First-principles data

| compound | space group | case | theory | remark | theoretical least direct gap [eV] | expt. |
|---|---|---|---|---|---|---|
| layered perovskite TiSr2O4 | - | - | HSEsol | - | 3.73 | - |
| Cs2ZnGe3S8 | P21/c | - | vdW-DF2 | it relaxed far from the starting structure | 1.77 | - |
| In2Li2SiS6 | Cc | geometry: r2SCAN | G₀W₀@r²SCAN | - | 3.89 | band gap = 3.61 eV (powder) |
| Ta2Mn3O8 | I41/a | geometry: r2SCAN+U | DFT-HSE06 | - | 3.88 | - |